Ag$_2$In$_2$Zr$_2$TeSe$_5$ (Pm) by GGA-PBEsol -> volume 25 Å³/atom
Pt6ZnSb (Fm-3m) by GGA-PBEsol -> volume 15 Å³/atom
cubic manganese hexafluorozirconate, (001) biaxial strain, ε = -1% by r²SCAN -> volume 17 Å³/atom
Sc$_2$InAlN$_4$ (R$\bar{3}$m) by PET-MAD-S 1.6 (machine-learned potential) -> volume 11 Å³/atom
Sr$_4$Ir$_2$Pt$_2$C$_3$N (Fmmm) by r2SCAN+SOC -> volume 20 Å³/atom
Zn$_3$Ga$_2$Se$_6$ (R3), ε_[0001] = +2%, uniaxial by LDA -> volume 23 Å³/atom
Zn$_2$STe (P$\bar{4}$m2) by r²SCAN -> volume 24 Å³/atom
CsAuTe (Cmcm) by PBEsol+D3(BJ) -> volume 37 Å³/atom; vs expt.: CsAuTe (Pmma): volume = 39.55 Å³/atom (diffraction)
tetragonal GaAsS4 (No. 82), under 3 GPa pressure by r²SCAN -> volume 22 Å³/atom
Sr$_2$Mn$_3$As$_2$O$_2$ (I$\bar{4}$m2) by r²SCAN -> volume 18 Å³/atom
CsK2RbAu2P2 (Pm), -2% biaxial strain in the (001) plane by r²SCAN -> volume 30 Å³/atom
ZrPt$_2$S$_2$Se$_4$ (P3m1) by rVV10 -> volume 22 Å³/atom
SiGe (Fmmm), 2 GPa by M06-SX -> volume 22 Å³/atom
Zr$_3$FeRh$_2$ (P4/mmm) by GGA-PBEsol -> volume 17 Å³/atom
HgAlTeI (P3m1) by GGA-PBEsol (remark: doubtful: it relaxed to a cell whose proportions differ from the given one's by over 8%) -> volume 35 Å³/atom
chalcopyrite cadmium germanium diarsenide (I$\bar{4}$2d) by SevenNet-l3i5 (machine-learned potential) -> volume 26 Å³/atom
BaCaSb (I4/mmm) by r2SCAN+SOC -> volume 38 Å³/atom
Pb2HfZrO6 (R3) by MACE-MPA-0 (machine-learned potential) (remark: doubtful: it relaxed to a cell whose proportions differ from the given one's by over 8%) -> volume 20 Å³/atom
SrCdC2N4 (P2/m) by PET-OMAD-S (machine-learned potential) -> volume 15 Å³/atom
CsAuC2 (P42/mmc) by PET-MAD-S 1.6 (machine-learned potential) -> volume 30 Å³/atom
Ba$_2$HfS$_4$ (I4/mmm), (001) biaxial strain, ε = -0.75% by LDA -> volume 26 Å³/atom
ZnAl3 (I4/mmm) by r²SCAN -> volume 16 Å³/atom
wulfenite (lead(II) molybdate), 6 GPa by PET-OMAD-S (machine-learned potential) -> volume 14 Å³/atom; vs expt.: PbMoO4 (I41/a) at ambient pressure: volume = 14.88 Å³/atom (diffraction)
MgZn$_2$Se$_2$Te (Imm2) by HSE06 -> volume 26 Å³/atom